DFT results

HSE06 hybrid DFT predicts that Pb5Ge3O8 in I4mm has a calculated band gap of 1.6 eV.
r2SCAN meta-GGA predicts that Lu6TaO12 in R-3 (-1% (0001) biaxial strain) has a calculated band gap of 0.0 eV.
HSE06 hybrid DFT gives Ba2CaMnO6 in Fm-3m a calculated band gap of 0.0 eV.
GGA-PBEsol predicts that Sr2SiGeH12 in R-3m (-1.2% (0001) biaxial strain) has a calculated band gap of 1.0 eV.
evGW0@r2SCAN gives Cs3H2F in Cmcm a calculated band gap of 5.4 eV.
HSE06+D3(BJ) predicts that C20H8N2S4 in P21 (at 3 GPa) has a calculated band gap of 2.3 eV.
HSE06 hybrid DFT gives AuTaH6 in R-3m a calculated band gap of 0.0 eV.
SOGGA11 gives Sn3GeN2 in P63/mmc a calculated band gap of 0.0 eV.
PBEsol+DMFT predicts that Fe4Pt5Ni in P4/mmm (at 1.5 GPa) has a calculated band gap of 0.0 eV.
TASK predicts that Mn3CoNi4 in P4/mmm (biaxially strained by +3% in the (001) plane, cell otherwise fixed) has a calculated band gap of 0.0 eV.
r2SCAN+SOC gives ThCuPO in P4/nmm (+2% (110) biaxial strain) a calculated band gap of 0.0 eV.
HSE06 hybrid DFT gives Ag2Co8Ni in C2/m (in the Rh2Co8Ni lattice) a calculated band gap of 0.0 eV.
Measurements on Mo0.25W0.75S2 (alloy, P63/mmc) find a band gap of 2.27 eV (1 layer, 300 K, scanning tunnelling spectroscopy). r2SCAN+D3(BJ) gives W3MoS8 in Imm2 a calculated band gap of 1.0 eV.
HSE06 hybrid DFT gives Rb2CuAgHfTe4 in C222 (at 2 GPa) a calculated band gap of 1.9 eV.
r2SCAN meta-GGA predicts that Mo2IrO6 in P-3m1 (remark: not the ground state) has a calculated band gap of 0.0 eV.
HSE06 hybrid DFT predicts that Sr2BiSbO4BrCl in Pm (at 4 GPa) has a calculated band gap of 4.4 eV.